First-principles data

When β-brass (CuZn) (#221) is calculated with PBE, the N(E) within ~0.2 eV of E$_{F}$ is 0.253 states/eV per atom, the average Fermi velocity is 13.44 10⁵ m/s, the G$_{Hill}$ is 32.77 GPa, the Young's modulus (Voigt–Reuss–Hill average) is 89.70 GPa, the elastic tensor component C$_{11}$ is 121.6 GPa and the elastic tensor component C$_{12}$ is 109.8 GPa. In experiments on CuZn (Pm-3m), the shear modulus is 36.9 GPa (298 K, Hill average of single-crystal elastic constants, ultrasonic), the C11 is 129.1 GPa (single crystal) and the C12 is 109.7 GPa (298 K, adiabatic). In experiments on CuZn (bcc), the Young's modulus is 98.067 GPa (polycrystal).

When cubic Cs$_{2}$PdF$_{6}$ (#225) (+1% strain applied along the [111] axis) is calculated with r2SCAN (remark: doubtful), the harmonic mean of the directional hole effective masses is 5.782 m0 and the strain-induced change in total energy is -0.022 meV/atom.

When rhombohedral Cd$_{5}$ZnS$_{6}$ (#146) is calculated with MACE-MPA-0 (machine-learned potential), the volume is 25.1 Å3/atom.

When MnFeCo2Ni4 (Pmm2) (+3.6% uniaxial strain along [001]) is calculated with PBEsol, the longest Fe–neighbour distance in the first coordination sphere is 2.494 Å and the avg. transverse strain ε$_{T}$ is -1.185 %.

We ran MACE-MPA-0 (machine-learned potential) on tetragonal TiO$_{2}$ (#136) (in the SnO$_{2}$ lattice) and found that its bulk modulus B$_{0}$ is 85 GPa. In the lab, TiO2 (rutile, P42/mnm) shows a bulk modulus of 222 GPa (K' fixed at 4, high-pressure X-ray diffraction).

We ran r2SCAN on orthorhombic PbBiFeTiO$_{6}$ (#44) ((001)-plane biaxial strain: +2%) and found that its net spin moment is 0.50 μB per atom.

When tetragonal TaVRu$_{2}$ (#123) ((001)-plane biaxial strain: -1.5%) is calculated with r2SCAN, the unit-cell parameter a is 2.899 Å, the c lattice constant is 6.853 Å, the density ρ is 12.51 g/cm3, the mean nearest-neighbour distance is 2.605 Å, the minimum first-shell distance around Ru is 2.532 Å and the longest Ru–neighbour distance in the first coordination sphere is 2.973 Å.

When rhombohedral NaHF$_{2}$ (#166) is calculated with r2SCANh, the calculated energy gap is 8.78 eV.

When tetragonal ordered SnZr$_{0.5}$Ti$_{0.5}$O$_{3}$ (#99) is calculated with PBE, the ΔE$_{f}$ is -2.41 eV/atom.

We ran HSE06 on rhombohedral SbTaC$_{2}$ (#160) and found that its calculated energy gap is 1.13 eV.

When orthorhombic ordered In$_{0.5}$Ga$_{0.5}$P$_{0.5}$Sb$_{0.5}$ (#25) is calculated with PET-OMat-S (machine-learned potential), the volume is 28.2 Å3/atom.

When a two-dimensional structure of PbSe (uniaxial strain of -1% in the sheet plane, transverse to the shortest primitive vector) is calculated with LDA, the conduction-band effective mass is 0.11 m0.

We ran HSE06@PBE on monoclinic Cd$_{6}$ZnSTe$_{6}$ (#8) ((100)-plane biaxial strain: +1%) and found that its calculated energy gap is 1.39 eV.

When a two-dimensional structure of ZrSnSe$_{4}$ (uniaxial strain of +1% parallel to the shortest primitive vector) is calculated with PBEsol, the N(E) within ~0.2 eV of E$_{F}$ is 0.207 states/eV per atom, the strain-induced change in total energy is 0.568 meV/atom and the uniaxial stress (tension positive) is 0.415 N/m.

We ran revPBE on monoclinic ScCu$_{2}$InO$_{4}$ (#10) ((001)-plane biaxial strain: +0.5%) and found that its volume is 14.2 Å3/atom.

We ran GW (G₀W₀@PBE) on stishovite (SiO$_{2}$) (#136) (+1.5% strain applied along the [100] axis) and found that its calculated minimum direct band gap is 7.827 eV. Experimentally, unstrained SiO2 (P42/mnm) has an optical gap of 8.75 eV (single crystal, 290 K, optical absorption threshold).

When tetragonal KLiTe (#129) is calculated with WC, the conduction-band effective mass is 0.24 m0.

When a two-dimensional structure of GaTe (isotropic in-plane strain of +6%) is calculated with SevenNet-l3i5+D3(BJ) (machine-learned potential), the strain-induced change in total energy is 50.72 meV/atom and the mean in-plane 2D stress (positive = tensile) is 3.403 N/m.

We ran r2SCAN+rVV10 on monoclinic ordered Ta$_{0.25}$Nb$_{1.75}$CN (#5) (+2.4% biaxial strain parallel to (001), zero out-of-plane strain) and found that its calculated energy gap is 0.00 eV.

When trigonal ordered Ga$_{0.5}$Al$_{0.5}$P (#156) is calculated with r2SCAN, the density ρ is 3.233 g/cm3, the mean nearest-neighbour distance is 2.363 Å, the unit-cell parameter a is 3.852 Å, the c lattice constant is 19.03 Å and the mean bond length between the P site and its 4 nearest neighbours is 2.365 Å.

When rhombohedral AlBP$_{2}$ (#160) is calculated with r2SCAN, the G$_{Hill}$ is 78.49 GPa, the Young's modulus (Voigt–Reuss–Hill average) is 190.3 GPa, the elastic tensor component C$_{11}$ is 206.3 GPa, the elastic tensor component C$_{12}$ is 48.45 GPa and the elastic tensor component C$_{13}$ is 50.48 GPa.

When monoclinic K$_{2}$WO$_{4}$ (#12) ((001)-plane biaxial strain: -0.8%) is calculated with PBEsol, the volume is 17.9 Å3/atom. In the lab, unstrained K2WO4 (C2/m) shows a volume of 18.36 Å³/atom (diffraction).

When orthorhombic TiSiO$_{4}$ (#65) is calculated with PBE, the conduction-band effective mass is 0.83 m0.

We ran HSE06@PBE on SnGeSi2O8 (P3) (+1.6% biaxial strain in the (0001) plane) and found that its calculated energy gap is 5.33 eV.